First-principles data

HSE06 predicts that TaIrGe (F-43m, cubic) (cell parameters taken from TaIrSi) has a computed energy gap of 1.63 eV. When unstrained TaIrGe (cubic half-Heusler (LiAlSi-type), F-43m) is measured, the band gap is 1.64 eV (ceramic, 300 K, UV-vis diffuse reflectance).
HISS predicts that TiZr2Zn3 (P4/mmm, tetragonal) has a computed energy gap of 0.00 eV.
HSE06 predicts that CuIn4Sb4S (R3m) (on the lattice of CdIn4Sb4S) has a computed energy gap of 0.00 eV.
PBEsol gives CsZnAs (C2/m, monoclinic) (pressurized to 1 GPa) a computed energy gap of 1.04 eV.
HSE06 predicts that CoPtSi4 (R-3m) has a computed energy gap of 0.00 eV.
HSE06 gives HfTaSi2 (P4/mmm) (on the lattice of HfTaAl2) a computed energy gap of 0.00 eV.
mBJ gives BeMg3Te4 (Cm, monoclinic) a computed energy gap of 3.19 eV.
HSE06+D3(BJ) gives aluminium monoselenide (R-3m, rhombohedral) a computed energy gap of 1.64 eV.
PBE0-1/3 predicts that monoclinic KO3Cl has a computed energy gap of 9.08 eV. As measured, KO3Cl (P21/m) has a band gap of 8.0 eV (reflection and photoemission yield spectra).
r²SCAN+SOC predicts that PdPt5Cu2 (I4/mmm) has a computed energy gap of 0.00 eV.
HSE12+SOC gives Bi4O7 (P-1) (-1% biaxial strain in the (001) plane) a computed energy gap of 2.45 eV. In the lab, unstrained Bi4O7 (P-1) shows a band gap of 1.89 eV (optical gap quoted from earlier work).
PBEsol gives α-AgGaO2 (R-3m) (at 10 GPa) a computed energy gap of 0.81 eV. When AgGaO2 (3-layer polytype, R-3m) at ambient pressure is measured, the band gap is 2.5 eV (powder, diffuse reflectance).
HSE06 predicts that w-boron monoarsenide (under biaxial strain of -0.5% in the (10-10) plane) has a computed energy gap of 1.72 eV. Experimentally, unstrained BAs (F-43m) has a band gap of 1.8 eV (approximate value).
HSE06 gives LaIn2AuO6 (P-1, triclinic) a computed energy gap of 3.56 eV.
HSE06 gives MgPt6Ga (P4/mmm, tetragonal) a computed energy gap of 0.00 eV.
HSE06 gives CdHgZn2Te4 (Cm, monoclinic) a computed energy gap of 1.23 eV.
HISS predicts that BeCd5S4Se2 (Cm) has a computed energy gap of 2.52 eV.
r2SCAN predicts that TaNiGa (F-43m, cubic) has a computed energy gap of 0.54 eV.
HSE06 predicts that Ti2AgAl3 (R-3m, rhombohedral) has a computed energy gap of 0.00 eV.
GW (G₀W₀@HSE06) gives Ba3ZnN2O (P4/mmm, tetragonal) a computed energy gap of 1.51 eV.
HSE06 gives chalcopyrite silver aluminum ditelluride (ε_[110] = -0.8%, uniaxial) a computed energy gap of 2.07 eV. Measurements on unstrained AgAlTe2 (chalcopyrite, I-42d) find a band gap of 2.27 eV (300 K).
r²SCANh gives Ge4Se3S (Cm, monoclinic) a computed energy gap of 1.56 eV. In experiments on GeS0.25Se0.75 (alloy, Pnma), the band gap is 1.27 eV (nanostructure, diffuse reflectance).
HSE06 predicts that FrTl2NbSe3S (Cm, monoclinic) has a computed energy gap of 2.73 eV.
HSE06 predicts that MgTaAu2 (P4/mmm, tetragonal) has a computed energy gap of 0.00 eV.
HSE06 predicts that KNaTeBr6 (P312) (+0.5% uniaxial strain along [11-20]) has a computed energy gap of 3.29 eV.
r2SCAN predicts that KNa2TlCl4 (P2/m, monoclinic) has a computed energy gap of 4.02 eV.
WC gives Hf4C2AsTe (P-6m2, hexagonal) a computed energy gap of 0.00 eV.
PBE0-1/3 gives Rb3MoO3F3 (R3, rhombohedral) a computed energy gap of 7.11 eV.
HSE06 predicts that Ba3Ti2O7 (Fmm2) (-1.5% uniaxial strain along [010]) has a computed energy gap of 3.94 eV.
PBE0 gives TiGeO4 (I-4m2) a computed energy gap of 4.77 eV.
HSE06 predicts that zinc monoxide (under biaxial strain of -2.25% in the (10-10) plane) has a computed energy gap of 2.52 eV. Experiment gives unstrained ZnO (P63mc) a band gap of 3.3 eV (298 K).
r²SCAN+D3(BJ) predicts that GaAl3As4 (P3m1, trigonal) has a computed energy gap of 1.58 eV. As measured, Ga0.25Al0.75As (alloy, F-43m) has a band gap of 2.0 eV (300 K, indirect, Schottky barrier photoresponse).